crystal  symmetry  system  functional  remark  result  lab value
ordered In0.6Al0.4As0.8Sb0.2  Cm, #8  -  GGA-PBEsol  doubtful: the gap is so narrow that the bands may be inverted  orientationally averaged effective hole mass (harmonic average) 0.061 m_e  -
Al4NPAs2  Cm  -  PBE+D2  doubtful: it includes the strain energy of another functional's geometry  ΔE_f -0.54 eV per atom  -
SnO  -  sheet, uniaxial strain of +4.8% parallel to the shortest primitive vector, no Poisson relaxation  PET-OMAD-S (machine-learned potential)  -  lowest optical phonon frequency at Γ (imaginary shown as negative) 102.3 cm-1  -
Mg4PbSi  R3m, #160  -  MACE-MPA-0 (machine-learned potential)  without LO-TO splitting  highest-frequency Γ mode without LO–TO splitting 232 cm-1  -
wurtzite GaN  -  -  B3LYP  -  computed energy band gap 3.63 eV  band gap = 3.4 eV (wurtzite, optical)
W4PBr  P4mm, #99  -  GGA-PBE  -  DOS near E_F (about ±0.2 eV) 0.664 states/eV per atom  -
LiO2  Fd-3m  -  MACE-MPA-0 (machine-learned potential)  -  mean atomic volume 18.1 Å^3/atom  LiO2 (Fm-3m): volume = 8.59 Å³/atom (diffraction)
TiCoCu2  Pmmm, #47  -  GGA-PBEsol  -  computed energy band gap 0.00 eV  -
Ge3S2Se  P-3m1  -  PET-MAD-S 1.6 (machine-learned potential)  -  bulk modulus B 57 GPa  -
Ta5Nb5Ge6  Cm  +3.6% shear strain between [010] and [100]  GGA-PBE  -  DOS near E_F (about ±0.4 eV) 0.395 states/eV per atom  -
Zn2PCl  P-4m2, #115  constrained to the Ni2PCl lattice  GGA-PBE  -  lowest optical phonon frequency at Γ (imaginary shown as negative) -87.24 cm-1  -
perovskite KMgF3  Pm-3m  -  GGA-PBEsol  -  G_H 45.73 GPa; E_Hill 113.0 GPa; elastic tensor component C11 135.1 GPa; elastic tensor component C12 39.40 GPa; elastic tensor component C44 44.39 GPa  shear modulus = 48.75 GPa (cubic perovskite, 293 K, Hill average of single-crystal elastic constants, ultrasonic pulse), C11 = 138 GPa, C12 = 43.6 GPa, C44 = 50 GPa (298 K, ultrasonic pulse superposition)
IrCo2Ni  P3m1  -  MACE-MPA-0 (machine-learned potential)  -  ΔE_f 0.06 eV per atom  -
ordered Sc0.25Ga0.25Al0.5N  Pm, #6  (010) in-plane biaxial strain of +3%  GGA-PBEsol  -  strain energy E_s 21.69 meV atom⁻¹; average in-plane normal stress (+ tensile, − compressive) 9.906 GPa  -
ordered Si0.5Ge0.5  P-6m2, #187  (0001) in-plane biaxial strain of +1.6%  MACE-MPA-0 (machine-learned potential)  -  strain energy E_s 6.055 meV atom⁻¹; average in-plane normal stress (+ tensile, − compressive) 2.684 GPa  -
SnGeSi4  Imm2  -2.25% biaxial strain in the (001) plane  GGA-PBEsol  without LO-TO splitting  highest-frequency Γ mode without LO–TO splitting 476 cm-1  -
ordered Hf0.5Ti0.5Si2  Amm2, #38  (010) in-plane biaxial strain of -2.4%  GGA-PBE  -  length of lattice vector a 3.530 Å; lattice parameter b 3.677 Å; cell parameter along the c axis 13.79 Å; ρ 6.285 g/cm^3; average nearest-neighbour interatomic distance 2.521 Å; minimum distance from Hf to its nearest neighbors 2.655 Å  -
ordered AlP0.5As0.5  R3m, #160  uniaxial strain ∥ [0001]: +3%  PET-OMAD-S (machine-learned potential)  -  strain energy E_s 7.594 meV atom⁻¹; applied uniaxial stress (σ > 0 for tension) 3.746 GPa  -
ordered Na0.5Li0.5BO2  C2, #5  -  MACE-MPA-0 (machine-learned potential)  -  bulk modulus B 150 GPa  -
CrO2  Pbcn  -  GGA-PBEsol  -  DOS near E_F (about ±0.4 eV) 0.444 states/eV per atom; spin polarization P close to the Fermi level 97.95 %; largest on-site spin moment 1.720 Bohr magnetons; energy difference ΔE vs. the rutile-type polymorph 27.78 meV atom⁻¹  -
La2Cu2I  P-6m2, #187  -  GGA-PBEsol  -  DOS near E_F (about ±0.2 eV) 0.795 states/eV per atom  -
ordered In0.5Ga0.5Se0.5Te0.5  Ima2, #46  (001) in-plane biaxial strain of -0.75%  GGA-PBE  -  maximum distance from Te to its first-shell neighbors 2.678 Å; strain perpendicular to the (001) plane 0.679 %  -
Li2Mn3GaO8  R-3m, #166  pressurized to 4 GPa  SevenNet-l3i5 (machine-learned potential)  -  mean atomic volume 10.1 Å^3/atom  -
Ga5AlN6  P3m1, #156  (10-10) in-plane biaxial strain of -2.4%  GGA-PBE  -  strain energy E_s 15.85 meV atom⁻¹; average in-plane normal stress (+ tensile, − compressive) -9.345 GPa  -
LiLaSb2O7  I-4m2, #119  -  DFT-LDA  -  length of lattice vector a 3.874 Å; cell parameter along the c axis 19.35 Å; ρ 5.732 g/cm^3; average nearest-neighbour interatomic distance 2.022 Å  -
TaMoRhCo  Pmmm, #47  pressurized to 7.5 GPa  GGA-PBE  -  length of lattice vector a 3.832 Å; lattice parameter b 3.876 Å; cell parameter along the c axis 3.788 Å; ρ 12.95 g/cm^3; average nearest-neighbour interatomic distance 2.694 Å; Mo-site bond length averaged over the 12 nearest neighbours 2.710 Å  -
Ag2Li4BiSb  P4/nmm  +1% uniaxial strain along [100]  GGA-PBE  -  DOS near E_F (about ±0.4 eV) 0.176 states/eV per atom  -
TiNb3O8  Immm, #71  -  GGA-PBEsol  -  mean atomic volume 11.3 Å^3/atom  -
ScZrPd4  F-43m  -  r²SCAN  doubtful: it includes the strain energy of another functional's geometry  ΔE_f -0.59 eV per atom  -
ZnSe  P63mc, #186  constrained to the ZnS lattice  DFT-LDA  -  computed direct gap E_g,dir 2.289 eV  unstrained ZnSe (wurtzite, P63mc): band gap = 2.83 eV
WMo3Ru12  Pmm2  -  GGA-PBEsol  -  ΔE_f -0.06 eV per atom  -
Sc2YN3  I4/mmm  -  DFT-LDA  -  DOS near E_F (about ±0.2 eV) 0.027 states/eV per atom  -